Simulation summary

Hf3Au2CuAl3 (P-62m) by r2SCAN+SOC -> theoretical Eg 0.00 eV
zirconium diselenide (ZrSe₂) (P6̄m2), nanosheet, number of layers: 5 by HSE06+D3 -> theoretical Eg 0.59 eV; vs measured: ZrSe2 (P-3m1): band gap = 1.1 eV (film, doped, 1 layer, 300 K, ARPES)
V₂Al₃(001) surface (P4₁32), 10.0-Å-thick slab by HSE06 -> theoretical Eg 0.00 eV
AgGaP₂Se₆ (C2) by r2SCAN -> theoretical Eg 0.88 eV; vs measured: AgGaP2Se6 (α, orthorhombic, Pbca): band gap = 2.6 eV
OsRuAl₄ (Pmc2₁) by HISS -> theoretical Eg 0.00 eV
Mg₄ZnGa, (110) surface slab, thickness ~12 Å, In replacing the outermost Ga atoms by HSE12 -> theoretical Eg 0.00 eV
AgGa₂AsSe₂ (I4̄m2) by vdW-DF3-opt2 -> theoretical Eg 0.00 eV
Pt5NiCu6 (Immm) by HSE06 -> theoretical Eg 0.00 eV